compound; symmetry; case; method; result; measured
BaSr2O3; Fddd; -; DFT (r2SCAN); K0 86 GPa; -
CsCu2I3; Cmcm; -; r2SCAN+rVV10; volume 33.9 Å³ per atom; volume = 34.94 Å³/atom (diffraction)
Pt5InAs; P4/mmm; -; r2SCAN with spin-orbit coupling; E_inv (r2SCAN, negative for inverted bands) -2.48 eV; -
Rh7Pt2; P-31m; -; DFT (r2SCAN); K0 281 GPa; -
LiAl5S8; P-42m; -; DFT (r2SCAN); "mass per unit volume 2.23 g/cm³; decomposition energy ΔEd (compound minus competing phases) 12 meV/atom; cohesive energy (E_coh) 4.38 eV/atom"; Li0.5Al2.5S4 (alloy, spinel, Fd-3m): density = 2.65 g/cm³ (X-ray density)
DyTi2Ga4; I4/mmm; (112) surface; DFT (r2SCAN); electron work function 3.94 eV; -
SrNi2(AsO4)2; R-3; -; r2SCAN+U; E_f -1.81 eV/atom; -
AgGaSnSe4; I-4; -; the RPA on the bulk modulus (on r2SCAN's orbitals); RPA bulk modulus 33.5 GPa; -
MnAs2O6; P-31m; -; r2SCAN+U; "maximum local magnetic moment 4.34 Bohr magnetons; saturation magnetization 0.00 T; energy change from FM to the most stable non-FM ordering -4 meV per magnetic atom"; -
In2Sb2Te5; P-3m1; -; vdW-DF-cx; calculated band gap 0.00 eV; -
Ca4Ti3O10; Pbca; -; r2SCAN+DMFT at 600 K; DMFT fractional weight of one magnetic ion species in the states at the poorer gap edge 0.00 %; -
Ir9In5B4; P-62m; -; DFT (r2SCAN); "mass per unit volume 13.92 g/cm³; decomposition energy ΔEd (compound minus competing phases) -18 meV/atom; cohesive energy (E_coh) 5.90 eV/atom; Fermi-level density of states 0.34 per eV per atom"; -
FeO (iron(II) oxide); I4/mmm; -; r2SCAN+U; K0 160 GPa; FeO (wüstite, Fm-3m): bulk modulus = 157 GPa (adiabatic, nonstoichiometric oxide)
Cu2MgSnTe4; I-4; -; r2SCAN+rVV10; magnetic moment per atom 0.00 μB/atom; -
TlSe-type InGaTe2; -; (100) surface plane; DFT (r2SCAN); surface energy σ 0.17 J m⁻²; -
LaCo2AsN; Cmcm; -; DFT (r2SCAN); "maximum local magnetic moment 1.43 Bohr magnetons; saturation magnetization 0.00 T; absolute DOS spin polarization at EF 0.00 %; energy change from FM to the most stable non-FM ordering -20.1 meV per magnetic atom"; -